NaLaTi2O6 [R3]; DFT-r2SCAN; formation enthalpy: -3.32 eV atom⁻¹
Rb2CdF6 [Fm-3m]; DFT (LDA) (remark: without LO-TO splitting); highest phonon wavenumber at q = 0 (without LO–TO splitting): 472 cm⁻¹
Na2BaSrAs2 [P-4m2]; DFT-PBEsol; lowest q = 0 optical phonon frequency ν_opt (minus sign if imaginary): 61.65 cm⁻¹
NaIrF6 [R-3]; DFT-PBEsol (remark: doubtful: it relaxed to a cell whose proportions differ from the given one's by over 8%); elastic stiffness coefficient c13: 5.06 GPa; elastic stiffness coefficient c33: 16.24 GPa; elastic stiffness coefficient c44: 9.90 GPa; maximum local spin moment: 0.994 Bohr magnetons; polycrystalline transverse sound velocity: 1.139 km/s
YAg2Ga2 [I4/mmm]; PET-MAD-S 1.6 (machine-learned potential); formation enthalpy: -0.44 eV atom⁻¹
Ga2Al2N3As [P3m1], under biaxial strain of +3% in the (0001) plane, other dimensions fixed; DFT-HSE06; calculated band-gap energy: 0.00 eV
Ge3Si2C [P3m1], under biaxial strain of -0.5% in the (10-10) plane; DFT-r2SCAN (remark: without LO-TO splitting); highest phonon wavenumber at q = 0 (without LO–TO splitting): 756 cm⁻¹
wurtzite SiGe [P63mc]; DFT-PBEsol; calculated band-gap energy: 0.35 eV; vs experimental value: Si0.5Ge0.5 (alloy, amorphous): optical gap = 1.43 eV (film, hydrogenated a-Si,Ge:H, about 50 at.% Ge, magnetron sputtered, Tauc plot)
Si2N2O [Cmc2_1]; DFT-r2SCAN; V/N: 11.9 Å³ per atom; vs experimental value: volume = 11.81 Å³/atom (diffraction)
MgBeGe2P4 [I-4]; DFT-PBEsol (remark: doubtful); average electron effective mass: 0.41 m0
TiNbTa4 [F-43m], keeping the TiNbCr4 lattice; MS1; density of states N(E) averaged over approximately E_F ± 0.2 eV: 0.795 states/eV per atom
HfCu3S4 [P-43m]; SCAN; calculated band-gap energy: 0.00 eV
PdSO4 [C2/c]; DFT-HSE06; calculated min. direct gap: 3.231 eV
BeAg2Br4 [I-42m]; M06-SX; calculated min. direct gap: 3.888 eV
Ca5B3O9F [Cm], under uniaxial strain of +1.5% in the [010] direction, other dimensions fixed; r²SCAN+D3(BJ); relative permittivity ε_r (electronic contribution, averaged over directions): 2.774; directionally averaged long-wavelength refractive index: 1.666
TaNb2Co6Ga3 [Immm]; DFT-HSE06; calculated band-gap energy: 0.00 eV
SrPdAs [P6_3/mmc]; PET-OMAD-S (machine-learned potential); formation enthalpy: -0.95 eV atom⁻¹
PtNi [R-3m]; PBEsol+SOC; net magnetization: 0.49 μB/atom; vs experimental value: Ni0.5Pt0.5 (alloy, Fm-3m): saturation moment per atom = 0.22 μB (average moment per atom)
YZrCu2 [Fm-3m]; r²SCAN+D3(BJ)-ATM; density of states N(E) averaged over approximately E_F ± 0.2 eV: 1.006 states/eV per atom; mean carrier speed at the Fermi energy: 3.000 10⁵ m/s; spin polarization near the Fermi level: 43.67 %; maximum local spin moment: 0.396 Bohr magnetons
TaNbGaB [Cm]; DFT-r2SCAN; formation enthalpy: -0.51 eV atom⁻¹
Eu2Cu2In [Immm]; DFT-r2SCAN; net magnetization: 2.84 μB/atom
Ti3NbPt2 [P4/mmm]; DFT-r2SCAN; unit-cell parameter a: 3.242 angstrom; unit-cell parameter c: 9.193 angstrom; mass per unit volume: 10.77 g/cm3; average nearest-neighbor distance ⟨d_NN⟩: 2.742 angstrom; mean Pt–neighbor distance (14 nearest neighbors): 2.931 angstrom
Na2PtF6 [Fm-3m]; rev-vdW-DF2; calculated min. direct gap: 2.618 eV
PbB2SeS3 [C2]; TASK; directionally averaged hole effective mass (harmonic mean): 0.527 m0
TiTa2W3 [P-3m1]; EAM (force field); elastic stiffness coefficient c44: 84.39 GPa; Poisson's ratio (Voigt–Reuss–Hill average): 0.305; longitudinal sound velocity v_l (polycrystalline): 4.619 km/s; polycrystalline transverse sound velocity: 2.448 km/s; elastic Debye temperature θ_D: 317.9 K
Sc2InO [R-3m]; DFT (LDA) (remark: doubtful: it includes the strain energy of another functional's geometry); formation enthalpy: -1.95 eV atom⁻¹
La2Ag2O5 [C2/m], at 2 GPa; rev-vdW-DF2; density of states N(E) averaged over approximately E_F ± 0.2 eV: 0.280 states/eV per atom
Ir3Si [P4/mmm]; DFT-PBEsol; elastic Debye temperature θ_D: 356.9 K
D019 WIr3; DFT-HSE06; lowest q = 0 optical phonon frequency ν_opt (minus sign if imaginary): 103.1 cm⁻¹
Sr3AsFBr2 [P4/mmm]; DFT (LDA); relative permittivity ε_r (electronic contribution, averaged over directions): 4.639; directionally averaged long-wavelength refractive index: 2.154
Hf5S3Se5Te2 [P3m1], under biaxial strain of +4.5% in the (0001) plane; rVV10 (remark: without LO-TO splitting); highest phonon wavenumber at q = 0 (without LO–TO splitting): 270 cm⁻¹
SiC [P3m1], -3% uniaxial deformation along [11-20]; DFT-HSE06; unit-cell parameter a: 3.065 angstrom; unit-cell parameter c: 12.60 angstrom; mass per unit volume: 3.310 g/cm3; average nearest-neighbor distance ⟨d_NN⟩: 1.859 angstrom; minimum first-shell coordination distance d_min of C: 1.858 angstrom; distance from C to its farthest first-shell neighbor: 1.887 angstrom; vs experimental value: unstrained SiC (phase not stated): density = 3.2 g/cm³ (fiber)